| Compound | Symmetry | Case | Functional | Remark | Electron affinity [eV] | measured |
|---|---|---|---|---|---|---|
| BiSbSe3 | #8 | 2D sheet, layer count 2 | r²SCAN+rVV10 | doubtful | 5.06 | - |
| ordered In0.25Ga0.75P0.5As0.5 | #8 | (010) slab, 8.0-Å-thick slab | revPBE+D3(BJ) | - | 3.77 | - |
| ordered In0.5Ga0.5N | - | (11-20)-oriented film, thickness: approx. 8 Å, indexing: ordered cell, substitution: Bi for outermost In | DFT-LDA | - | 3.52 | - |
| 2H-WS2 | P63/mmc | sheet, 1 layer | PBE0@PBE | - | 3.21 | WS2 (R3m): electron affinity = 3.62 eV (film, 1 layer, inverse photoemission with UPS) |
| aluminum nitride | - | (10-10) slab, 13.5-Å-thick slab | DFT (PBEsol) | - | 3.04 | AlN (wurtzite, P63mc): electron affinity = 1.9 eV (298 K) |
| AgLiS | Cmcm | (100) surface, 9.0 Å film | HSE06@PBE | - | 2.81 | - |
| ordered MgSn0.5Si0.5N2 | #82 | (100) slab, 9.4-Å-thick slab | PBE+D3 | - | 5.11 | - |
| ordered Mg0.5Cd0.5S | #156 | (11-20) slab, 4.1-Å-thick slab | HSE06@PBE | - | 3.26 | - |